DFT results

Ga3Al2Sb5, (11-20) film, about 9 Å thick ({110} on the underlying cubic axes), with P for the outermost Sb / HSE06@PBE / theoretical VBM–CBM gap: 1.0 eV
AlO$_{3}$Sc (C2/m, #12) / DFT (PBE) / ρ$_{calc}$: 3.733 g/cc / mean nearest-neighbour distance: 1.928 Å / cell length a: 11.04 Å / length of lattice vector b: 3.023 Å / length of lattice vector c: 6.636 Å / conventional unit-cell parameter β: 105.4 deg [experiment: AlO3Sc (perovskite, Pnma): density = 4.28 g/cm³]
Ag$_{2}$CuSn(100) slab (Pmmn, #59), 4.7 Å slab / DFT (PBE) / WF: 4.3 eV
B$_{2}$CoNi (Pmn2$_{1}$, #31) / DFT (LDA) (remark: doubtful: it includes the strain energy of another functional's geometry) / heat of formation: -0.4 eV/atom
TiNbB2 (Amm2), Zr substituting for Nb, 1 in 7 / SevenNet-l3i5 (machine-learned potential) / substitutional energy: 0.4 eV
bcc molybdenum(001) slab, 6.3 Å slab / DFT (PBE) / WF: 3.8 eV [experiment: work function = 4.5 eV (single crystal, (001) face, thermionic emission)]
aluminum(III) oxide (R$\bar{3}$, #148), cerium substitutional on aluminum (site 2 of 3), 1-in-16 replacement / DFT (PBE) / substitutional energy: 1.6 eV
CoOS (P3m1, #156), ultrathin sheet, layer number N = 1 / DFT (LDA) / density of states N(E) averaged over approximately E$_{F}$ ± 0.2 eV: 0.998 states/eV per atom
OsSb2 (Pnnm), (100) surface, 6.0 Å film / hybrid DFT (HSE06) / theoretical VBM–CBM gap: 0.0 eV [experiment: bulk OsSb2 (Pnnm): band gap = 0.21 eV (powder, 298 K, diffuse reflectance)]
PdTh(001) slab (Pnma, #62), 5.8 Å slab / PET-OMat-S (machine-learned potential) / specific surface energy: 1.2 J m-2
BaBiHfSb(11$\bar{2}$0) slab (R3m, #160), 6.6 Å slab / DFT (PBE) / WF: 3.3 eV
Hf6CoNi3Si6 (Cm) / DFT (r2SCAN) / mean Co–neighbor distance (4 nearest neighbors): 2.298 Å / mean Ni–neighbor distance (4 nearest neighbors): 2.318 Å
In2PSb (R3m) / DFT (PBE) (remark: doubtful) / density of states N(E) averaged over approximately E$_{F}$ ± 0.2 eV: 0.048 states/eV per atom
NaFeF3 (Cmcm), (110) surface, 9.0 Å film / PET-OMat-S (machine-learned potential) / specific surface energy: 0.6 J m-2
Al$_{5}$In$_{4}$Ni$_{6}$ (R3, #146) / PET-OMat-S (machine-learned potential) / heat of formation: -0.4 eV/atom
ScAlN2 (P4/mmm) / PET-OMat-S (machine-learned potential) / heat of formation: -1.4 eV/atom
Ag$_{2}$Na (Fd$\bar{3}$m, #227), neutral silver vacancy, simulation box of 24 atoms / DFT (PBE) / density of states N(E) averaged over approximately E$_{F}$ ± 0.4 eV: 0.285 states/eV per atom
S$_{3}$SeSn$_{2}$, neutral sulfur on the selenium site in a sheet, simulation box of 36 atoms / hybrid DFT (HSE06) / ionization potential: 7.1 eV
rhombohedral potassium metaniobate (R3m, #160), neutral niobium vacancy, 35-atom host supercell, chemical potentials taken from the elemental phases / MACE-MPA-0 (machine-learned potential) (remark: doubtful) / defect formation enthalpy ΔH$_{f}$: 15.2 eV
TiSiC2 (P3m1), V substituting for Ti (site 1 of 3), 1 in 9 / PET-OMat-S (machine-learned potential) / substitutional energy: 0.3 eV
LiAlO2 (P41212), neutral Al vacancy, 32-atom cell / HSE03 / theoretical maximum bandgap in the neighbourhood of the Fermi energy: 3.972 eV / theoretical occupied-unoccupied gap: 0.977 eV / M$_{tot}$ per cell: 3 μ_B / largest single-site spin moment (m$_{max}$): 0.585 μ_B
Ag$_{2}$NbO$_{6}$Ta (R3, #146) / SevenNet-l3i5 (machine-learned potential) / heat of formation: -1.9 eV/atom
InAl2N3, (11-20) film, about 10 Å thick (on the ordered crystal's own axes), with Y for the outermost In / DFT (PBE) / electron affinity (EA): 2.6 eV
Se$_{4}$SnTa (P2/m, #10), gallium substitutional on tin, 1-in-4 replacement / PBE+D3(BJ) / density of states N(E) averaged over approximately E$_{F}$ ± 0.4 eV: 0.326 states/eV per atom
Hf$_{4}$Se$_{10}$Zr (C2/m, #12), ultrathin sheet, 2 monolayers / r²SCAN+D3(BJ) / electron affinity (EA): 5.0 eV
CN$_{7}$Zr$_{8}$ (P$\bar{1}$, #2), oxygen substitutional on nitrogen (site 2 of 4), 1-in-14 replacement / DFT (PBE) / cell length a: 3.265 Å / length of lattice vector b: 5.650 Å / length of lattice vector c: 10.80 Å / mean dopant-site bond length (CN = 6): 2.373 Å / change in cell volume per atom: 0.098 %
HfS$_{4}$Zr (P2$_{1}$/m, #11), ultrathin sheet, layer number N = 1 / PBE+D3(BJ) / mean nearest-neighbour distance: 2.546 Å / thickness excluding van der Waals radii: 2.932 Å / cell length a: 3.632 Å / length of lattice vector b: 12.56 Å
B1 sodium bromide(110) slab, 6.3 Å slab / DFT (LDA) / theoretical VBM–CBM gap: 3.4 eV [experiment: bulk NaBr (NaCl structure, Fm-3m): band gap = 7.5 eV (approximate value)]
BiS$_{2}$Sb$_{3}$Te$_{4}$ (Cm, #8) / SevenNet-l3i5+D3(BJ) (machine-learned potential) / heat of formation: -0.3 eV/atom
tantalum(IV) carbide, (001)-oriented slab, about 11 Å thick, with vanadium in place of the outermost tantalum / optB88-vdW / WF: 4.6 eV
cobalt monoaluminide(10$\bar{1}$0) slab (R$\bar{3}$m, #166), 6.2 Å slab / DFT (PBEsol) / mean nearest-neighbour distance: 2.405 Å / film thickness t from the outermost nuclear positions: 5.088 Å / minimum interatomic distance: 2.393 Å
Al$_{2}$NiPt(100) slab (I4/mmm, #139), 4.1 Å slab / DFT (r2SCAN) / specific surface energy: 1.6 J m-2